Simulation summary

- ordered InSe0.75S0.25 (space group P2/m, no. 10): LDA mean electron effective mass 0.09 m_e
- AlRuZr (space group P31m, no. 157), point defect V_{Zr}^0, 27 atoms per supercell, pure elements as reference: BEEF-vdW (remark: doubtful: it includes the strain energy of another functional's geometry) formation energy 3.41 eV
- Zn2AgZr3 (space group P4/mmm, no. 123), point defect Nb_{Zr} (13-fold site), 1 out of 12: HSE06 (remark: doubtful: it relaxed to a cell whose proportions differ from the given one's by over 8%) substitution energy 1.02 eV
- (1 0 1)-oriented RhIrTi4 surface (space group P4/mmm, no. 123), 5.8 Å thick: optB88-vdW (remark: doubtful: it includes the strain energy of another functional's geometry) surface energy 2.65 J/m2
- TaS2H (space group R3m), sheet, 4 layers: r2SCAN+D3(BJ) computed smallest direct gap 2.407 eV
- (1 1 0)-oriented AlCo2Mo surface (space group P4/mmm, no. 123), 3.8 Å thick: r2SCAN surface energy 2.80 J/m2
- AlCl3, point defect Sn_{Al} in a sheet, 1 out of 8: HISS ionization energy 6.44 eV
- ordered Sn0.5Ge0.5 (space group C2/m, no. 12): r2SCAN density of states within about 0.4 eV of the Fermi level 0.040 states/eV per atom
- Zn3S2Se (space group P31m, no. 157), point defect Sb_{Zn} (next to 4 S), 16.7% Sb doping: PBEsol+D3(BJ) (remark: doubtful: the cells may be in different spin or electronic states, so their differences needn't come from the stated change) net spin moment of the cell 0.497 μB, largest spin moment on one atom 0.308 μB
- Ca2HfIr3 (space group P63/mmc), neutral Hf vacancy, 36-atom cell: TM density of states within about 0.4 eV of the Fermi level 0.678 states/eV per atom
- BiMg2AsO6 (space group Cmcm, no. 63), point defect P_{O} (3-fold site), 8.33% P doping: AM05 (remark: doubtful: the k-mesh, or the interpolation on it, may be too coarse) net spin moment of the cell 0.500 μB, largest spin moment on one atom 0.150 μB
- NiC2N2S2 (space group C2/m, no. 12), point defect Ga_{Ni}, 1 out of 4: LDA (remark: doubtful) computed widest gap near the Fermi level 0.561 eV; vs experiment: undoped NiC2N2S2 (C2/m): band gap 2.5 eV (powder, diffuse reflectance)
- BiRhS2 (space group R-3m, no. 166): PBEsol density of states within about 0.4 eV of the Fermi level 0.257 states/eV per atom
- GeI2 (space group P-3m1, no. 164), two-dimensional (2D) nanosheet, 2-layer: HSE12s computed band gap 2.70 eV
- KAu3Sn3 (space group Pmmn): PET-OMAD-S (machine-learned potential) formation energy -0.29 eV/atom
- In2Ag3Au (space group P3m1, no. 156), point defect Cd_{Ag} (site 4 of 6), 1 out of 24: r2SCAN lattice constant a 3.052 Å, lattice constant c 29.44 Å, mean distance from the doped site to its 12 nearest neighbours 3.039 Å, change in volume per atom 0.408 %